First-principles data

Formula & Space group & System & Functional & Mean atomic volume [Å³ per atom] & lab value \\
\hline
La$_4$PdO$_7$ & C2/m, #12 & uniaxially strained by -1% along [001] & HSE06 & 15 & unstrained La4PdO7 (C2/m): volume 15.51 Å³/atom (diffraction) \\
Sn$_2$Ge$_3$S$_5$ & Immm, #71 & - & MS-B86bl & 22 & - \\
Pr$_2$S$_2$Te & I4/mmm, #139 & - & MACE-MPA-0 (machine-learned potential) & 31 & - \\
Hf$_5$Ge$_3$ & P6$_3$/mcm, #193 & at a pressure of 8 GPa & r2SCAN & 18 & - \\
WRhNi$_2$ & I4/mmm, #139 & -1.5% biaxial strain parallel to (100) & MACE-MPA-0 (machine-learned potential) & 13 & - \\
NiRu$_3$Co$_2$ & Amm2, #38 & +3% biaxial strain parallel to (100) & r2SCAN & 13 & - \\
Pt & R-3m & - & r2SCAN & 15 & Pt (Fm-3m): volume 15.09 Å³/atom (diffraction) \\
Rh$_4$NiPtAl$_6$ & C2/m, #12 & - & SOGGA11 & 14 & - \\
InOBr & Pmmn, #59 & - & PBEsol+D3(BJ) & 20 & - \\
Mo$_4$W$_5$ & P-3m1, #164 & - & MS-B86bl & 16 & - \\
ScGa$_2$ & P6/mmm, #191 & - & TM & 17 & ScGa2 (Imma): volume 18.06 Å³/atom (diffraction) \\
Pb$_7$Se$_3$Te$_4$ & R3m, #160 & - & PBEsol & 31 & - \\
Mg$_7$FeO$_8$ & P4/mmm, #123 & - & r2SCAN & 9 & - \\
Gd$_3$S$_2$F$_4$ & I4/mmm, #139 & - & HSEsol & 16 & - \\
ZrNbMo2Cr4C4 & I4mm & at 2.5 GPa & PET-OMAD-S (machine-learned potential) & 11 & - \\
Mn2Co4AlGe & P4/mmm & - & r2SCAN & 11 & - \\
Sr$_2$InBi$_5$ & Cmmm, #65 & - & PBEsol & 30 & - \\
NpSi$_2$ & C2/c, #15 & - & PET-OMat-S (machine-learned potential) & 18 & - \\
Pb$_3$CdS$_4$ & Amm2, #38 & - & rev-vdW-DF2 & 25 & - \\
TaCu$_5$ & P-62m, #189 & uniaxially strained by +1% along [0001] & PBEsol & 13 & - \\
KNbS$_3$ & Amm2, #38 & - & vdW-DF3-opt1 & 23 & - \\
HfTi2VO8 & C222 & +1.6% biaxial strain in the (100) plane & r2SCAN & 12 & - \\
Y$_4$GeBiSe$_2$ & Imma, #74 & -1% biaxial strain parallel to (001) & r2SCAN & 26 & - \\
V5S8 & C2/m & - & PBEsol & 16 & - \\